First-principles data

Q: What does GGA-PBEsol give for MgHgS2 [P4/mmm, no. 123]?
A: The D_calc is 6.246 g/cc, the mean nearest-neighbour distance is 2.678 Å, the lattice parameter along the a axis is 3.787 Å, the cell length c is 5.359 Å and the average Hg-site bond length (6 nearest neighbors) is 2.678 Å.

Task: estimate the GGA-PBEsol result for ZrCr2N3 [P-3m1, no. 164].
Answer: D_calc 6.824 g/cc, mean nearest-neighbour distance 2.088 Å, lattice parameter along the a axis 3.065 Å, cell length c 7.094 Å and average Cr-site bond length (6 nearest neighbors) 2.083 Å

Task: estimate the GGA-PBEsol result for NaSbN2 [R-3m, no. 166].
Answer: D_calc 5.703 g/cc, mean nearest-neighbour distance 2.250 Å, lattice parameter along the a axis 3.176 Å, cell length c 17.27 Å and average Sb-site bond length (6 nearest neighbors) 2.156 Å

Q: What does GGA-PBE give for Ag3Cu3Sn2 [R3m, no. 160]?
A: The D_calc is 9.037 g/cc, the mean nearest-neighbour distance is 2.707 Å, the lattice parameter along the a axis is 4.596 Å, the cell length c is 22.65 Å and the average distance from the Ag site to its first coordination shell is 2.990 Å.

In the lab, GaS (R3m) shows a = 3.601, c = 23.38 Å (3-layer polytype, powder, X-ray diffraction). In the lab, GaS (P63/mmc) shows a density of 3.86 g/cm³ (298 K).
Q: What does r²SCAN+D3(BJ) give for GaS [R3m, no. 160]?
A: The D_calc is 3.945 g/cc, the mean nearest-neighbour distance is 2.326 Å, the lattice parameter along the a axis is 3.577 Å, the cell length c is 23.20 Å and the average S-site bond length (3 nearest neighbors) is 2.326 Å.

Q: What does GGA-PBE give for TiCo [P-6m2, no. 187]?
A: The D_calc is 6.539 g/cc, the mean nearest-neighbour distance is 2.519 Å, the lattice parameter along the a axis is 2.875 Å, the cell length c is 3.789 Å and the average Co-site bond length (12 nearest neighbors) is 2.697 Å.

Task: estimate the GGA-PBEsol result for Ca2NbSnO6 [P4/mmm].
Answer: D_calc 4.981 g/cc, mean nearest-neighbour distance 2.166 Å, lattice parameter along the a axis 4.003 Å, cell length c 8.068 Å and average Ca-site bond length (12 nearest neighbors) 2.838 Å

Task: estimate the rev-vdW-DF2 result for FeI3 [P6_3/mcm, no. 193].
Answer: D_calc 5.797 g/cc, mean nearest-neighbour distance 2.614 Å, lattice parameter along the a axis 6.807 Å, cell length c 6.232 Å and average I-site bond length (2 nearest neighbors) 2.614 Å

Q: What does GGA-PBE give for HfWN2 [P-3m1]?
A: The D_calc is 14.70 g/cc, the mean nearest-neighbour distance is 2.228 Å, the lattice parameter along the a axis is 2.940 Å, the cell length c is 5.892 Å and the average W-site bond length (6 nearest neighbors) is 2.209 Å.

Task: estimate the GGA-PBEsol result for Ta3Si4As2 [C222, no. 21].
Answer: D_calc 9.947 g/cc, mean nearest-neighbour distance 2.568 Å, lattice parameter along the a axis 4.815 Å, b 8.342 Å, cell length c 6.692 Å and average Ta-site bond length (10 nearest neighbors) 2.723 Å

Q: What does GGA-PBEsol give for TiCuAl2 [P4/mmm, no. 123]?
A: The D_calc is 4.798 g/cc, the mean nearest-neighbour distance is 2.705 Å, the lattice parameter along the a axis is 3.914 Å, the cell length c is 3.736 Å and the average Cu-site bond length (12 nearest neighbors) is 2.726 Å.

Task: estimate the PBE+D3(BJ) result for Ge3S4Se2 [P-3m1, no. 164].
Answer: D_calc 4.583 g/cc, mean nearest-neighbour distance 2.457 Å, lattice parameter along the a axis 3.470 Å, cell length c 17.51 Å and average Ge-site bond length (6 nearest neighbors) 2.468 Å